DFT results

Task: estimate the DFT (PBEsol) result for an ultrathin sheet of boron nitride (BN).
Answer: CBM depth below vacuum 1.26 eV

Task: estimate the DFT (PBEsol) result for TiNbO4 (Cmmm, #65) (remark: doubtful: the average over energy may be far from the value at the Fermi level itself, and can even change the other way).
Answer: electronic DOS in a window of about ±0.4 eV centered on the Fermi energy 0.468 states/eV per atom

Task: estimate the DFT (PBE) result for Al_{V} in vanadium(III) nitride (VN) (P63/mmc, #194) (1 in 18).
Answer: unit-cell parameter a 2.769 Å, unit-cell edge length c 5.253 Å, average distance from the dopant site to its 6 nearest neighbors 2.046 Å and relative change in volume per atom 0.434 %

Task: estimate the DFT (PBEsol) result for a (0001)-oriented surface of hexagonal trisodium phosphide (13.2 Å film).
Answer: VBM depth below vacuum 2.66 eV

Task: estimate the DFT (PBEsol) result for B_{C} in Si3CGe2 (P3m1, #156) (under +2.25% of biaxial strain in the (0001) plane (on the ordered crystal's own axes), 1 in 4).
Answer: substitution energy -1.19 eV

Q: What does SCAN give for a (010)-oriented surface of In3PAsSb (Cm, #8) (8.9 Å film)?
A: The calculated min. direct gap is 1.135 eV.

Q: What does DFT (PBE) give for fluorite-type nickel disilicide?
A: The electronic DOS in a window of about ±0.2 eV centered on the Fermi energy is 0.303 states/eV per atom and the average Fermi velocity is 6.837 10⁵ m/s.

Task: estimate the PET-OMat-S (machine-learned potential) result for a (110)-oriented surface of Co2Rh2Ru (I4/mmm, #139) (7.5 Å film).
Answer: E_surf 2.53 J/m2

Task: estimate the r2SCAN meta-GGA result for BAl2InSb2As2 (Amm2).
Answer: volumetric mass density 4.819 g/cm^3, average nearest-neighbor distance ⟨dNN⟩ 2.402 Å, unit-cell parameter a 4.088 Å, unit-cell parameter b 8.287 Å, unit-cell edge length c 11.66 Å and average distance d_avg from Al to the 4 nearest atoms 2.566 Å

Task: estimate the EAM (force field) result for Ag2Mg (Immm, #71) (remark: doubtful: it relaxed to a cell whose proportions differ from the given one's by over 8%).
Answer: incompressibility 74 GPa

Task: estimate the TPSS result for YScTa2O8 (P2) (remark: doubtful).
Answer: directionally averaged hole effective mass (harmonic mean) 2.855 m0

Task: estimate the DFT (PBEsol) result for a (100)-oriented surface of AlIn4P2As3 (C2, #5) (14.0 Å film).
Answer: average nearest-neighbor distance ⟨dNN⟩ 2.512 Å, film thickness (nucleus to nucleus) 13.89 Å and minimum distance between any two atoms 2.377 Å

Q: What does DFT (PBE) give for a (110)-oriented surface of ZnHgO2 (Cmmm, #65) (6.1 Å film)?
A: The average nearest-neighbor distance ⟨dNN⟩ is 2.004 Å, the film thickness (nucleus to nucleus) is 3.660 Å and the minimum distance between any two atoms is 1.963 Å.

Task: estimate the MACE-MPA-0 (machine-learned potential) result for Cd2TeSe (P-4m2).
Answer: mean atomic volume 33.3 Å³ per atom

Q: What does DFT-LDA give for InYTe2Cl2 (Pc, #7) (remark: doubtful)?
A: The conduction-band effective mass is 1.09 m0.

Task: estimate the PET-OMat-S (machine-learned potential) result for Ta3TiGe2Si6 (C2).
Answer: incompressibility 164 GPa

Task: estimate the PET-OMat-S (machine-learned potential) result for Sn_{P} (next to 3 Al and 1 In) in Al3InP2As2 (Pm, #6) (under +2.4% of biaxial strain in the (001) plane ({0001} on the underlying hexagonal axes), 1 in 8).
Answer: substitution energy 1.87 eV

Task: estimate the r2SCAN meta-GGA result for Va_{Co}× in FeSi-type cobalt monosilicide (32-atom cell).
Answer: calculated E_LUMO − E_HOMO 0.000 eV

Task: estimate the r2SCAN meta-GGA result for SnGeS4 (P2/m, #10).
Answer: conduction-band effective mass 0.51 m0

Task: estimate the DFT (PBE) result for S substituting for N in Ta6CN2 (P-31m) (1 in 6).
Answer: electronic DOS in a window of about ±0.4 eV centered on the Fermi energy 0.360 states/eV per atom

Task: estimate the DFT (PBE) result for Mg3S2Te (P31m, #157) (remark: doubtful: it includes the strain energy of another functional's geometry).
Answer: formation energy per atom -1.21 eV per atom

Q: What does rVV10 give for Sb_{Se} (site 1 of 6) in NbTaPdSe6 (Cm, #8) (1 in 30)?
A: The substitution energy is 1.41 eV.

Q: What does PET-OMat-S (machine-learned potential) give for a (11-20)-oriented surface of Pt2Ti2GeSi (R3m, #160) (8.3 Å film)?
A: The E_surf is 1.90 J/m2.

Task: estimate the PET-MAD-S 1.6 (machine-learned potential) result for SnSi2CGe2 (Cm).
Answer: Debye characteristic temperature from elastic data 406.8 K

Task: estimate the WC result for the (010) surface of SnPbSTe (Cm) (4.4 Å film).
Answer: calculated band gap 1.26 eV

Task: estimate the rev-vdW-DF2 result for Ti3AlN4 (P3m1).
Answer: electronic DOS in a window of about ±0.2 eV centered on the Fermi energy 0.603 states/eV per atom

Task: estimate the DFT (PBEsol) result for a (100)-oriented surface of Al2GaN3 (Cmc21, #36) (14.1 Å film).
Answer: CBM depth below vacuum 3.16 eV

Q: What does DFT-LDA give for Co_{Cu} in copper disulphide (CuS2) (Pa-3, #205) (1 in 8) (remark: doubtful: it includes the strain energy of another functional's geometry)?
A: The substitution energy is -1.32 eV.

Task: estimate the DFT (PBE) result for a (100) film of GaAlN2 (about 10 Å thick ({11-20} on the underlying hexagonal axes)).
Answer: unit-cell parameter a 5.136 Å, unit-cell parameter b 5.495 Å, average nearest-neighbor distance ⟨dNN⟩ 1.871 Å and height difference Δz between the highest and lowest atoms 8.040 Å

Task: estimate the DFT (PBE) result for the (11-20) surface of In2PAs (R3m) (6.4 Å film).
Answer: VBM depth below vacuum 5.06 eV

Task: estimate the HSEsol result for a (11-20)-oriented surface of HgCd2S2Te (P3m1, #156) (6.4 Å film).
Answer: CBM depth below vacuum 4.10 eV

Task: estimate the PET-OMat-S (machine-learned potential) result for wulfenite (lead molybdenum oxide) (I41/a, #88).
Answer: mean atomic volume 15.5 Å³ per atom
Measurements on it find a volume of 14.88 Å³/atom (diffraction).